Calculated properties

Formula & Space group & Functional & Remark & Total magnetic moment per atom [μB/atom] & lab value \\
\hline
MnFe₂Al₃ & P4/mmm, tetragonal & PBEsol & - & 0.2 & - \\
barylite-1O (BaBe₂Si₂O₇) & - & r2SCAN & - & 0.0 & - \\
CoCrO4 & Cmcm & HSE06 & - & 0.0 & - \\
Ca2ZrO4 & Pbam & r2SCAN & - & 0.0 & - \\
sodium thioarsenate & I4̄3m, cubic & r2SCAN+rVV10 & - & 0.0 & - \\
half-Heusler MgPtSb & F-43m & r2SCAN & - & 0.0 & - \\
NiH₆C₄O₆ & P2₁/c, monoclinic & r2SCAN+rVV10 & - & 0.0 & - \\
KSbS₂ & C2/c, monoclinic & r2SCAN & - & 0.0 & - \\
Co₂VGa & Fm3̄m, cubic & r2SCAN & - & 0.5 & saturation moment per atom = 0.48 μB \\
corundum iridium(III) oxide & - & r2SCAN & - & 0.0 & - \\
Ta2MnAl3 & R-3m & r2SCAN & - & 0.0 & - \\
YPd₂Al & Fm3̄m, cubic & r2SCAN & - & 0.0 & - \\
PbSc₃N₂ & P6₃/mmc, hexagonal & r2SCAN+rVV10 & - & 0.0 & - \\
Zr2Ni12P7 & P-6 & r2SCAN & - & 0.0 & - \\
B20 nickel monosilicide & P2₁3, cubic & r2SCAN & - & 0.0 & - \\
Ti₂VO₄ & Imma, orthorhombic & HSEsol & - & 0.0 & - \\
V3O6(AsO4) & P-4 & r2SCAN+U & - & 0.0 & - \\
Sr₂FeTaO₆ & P2₁/c, monoclinic & r2SCAN+U & - & 0.0 & - \\
La₃Rh₂In₃ & C2/m, monoclinic & r2SCAN & - & 0.0 & - \\
Sc2TeSe2 & Immm & r2SCAN+rVV10 & - & 0.0 & - \\
magnesium orthovanadate & Cmce, orthorhombic & r2SCAN+rVV10 & - & 0.0 & - \\
Ag₃FeV₂O₈ & C2/c, monoclinic & r2SCAN+U & - & 0.0 & - \\
monoclinic zirconia & P2₁/c, monoclinic & r2SCAN & - & 0.0 & - \\
Hf₂Fe₇ & C2/m, monoclinic & r2SCAN & - & 1.7 & - \\
Mo₂Cr₂₁C₆ & Fm3̄m, cubic & r2SCAN & the magnetic order is undecided & 0.0 & - \\
Gd & Fm-3m & r2SCAN & - & 7.0 & Gd (phase not stated): saturation moment per atom = 7.63 μB (observed saturation moment) \\
Sr₂P₂Se₆ & P2₁/c, monoclinic & r2SCAN & - & 0.0 & - \\
V₂CrCo₃Ga₂ & Pn3̄m, cubic & r2SCAN & - & 0.1 & - \\
Mg₂Mn₃O₇ & P1̄, triclinic & r2SCAN & - & 0.0 & - \\
Ni₃CdN & Pm3̄m, cubic & r2SCAN & - & 0.0 & - \\
HfOsGe & P6̄2m, hexagonal & r2SCAN & - & 0.0 & - \\
GdV2O4 & I41/amd & HSE06 & the magnetic order is undecided & 1.0 & - \\